Simulation summary

According to DFT (r2SCAN), HgZn3S2Se2 (Cm) (+1.5% uniaxial strain along [100]) has a lattice parameter along the a axis of 27.45 angstrom, a cell length b of 3.958 angstrom, a unit-cell edge length c of 6.950 angstrom, a ρ of 5.645 g/cm3, a mean nearest-neighbour distance of 2.404 angstrom and a d_min(Hg–first shell) of 2.522 angstrom.

According to DFT (PBE), SnGe (P6₃mc) has a lattice parameter along the a axis of 4.375 angstrom, a unit-cell edge length c of 7.193 angstrom, a ρ of 5.329 g/cm3 and a mean nearest-neighbour distance of 2.682 angstrom.

Measurements on ZnSO4 (Pnma) find a = 8.58, b = 6.73, c = 4.77 Å (diffraction, on the paper's own axes) and a density of 3.8 g/cm³ (orthorhombic, 298 K). At the DFT (PBEsol) level, zinkosite (ZnSO₄) shows a lattice parameter along the a axis of 8.614 angstrom, a cell length b of 6.677 angstrom, a unit-cell edge length c of 4.767 angstrom, a ρ of 3.911 g/cm3 and a mean nearest-neighbour distance of 1.564 angstrom.

According to DFT (PBE), ZrTiN₂ (P2/m) has a lattice parameter along the a axis of 5.426 angstrom, a cell length b of 3.137 angstrom, a unit-cell edge length c of 10.40 angstrom, a ρ of 6.363 g/cm3, a mean nearest-neighbour distance of 2.190 angstrom and an angle between the a and c axes of the conventional cell of 99.95 deg.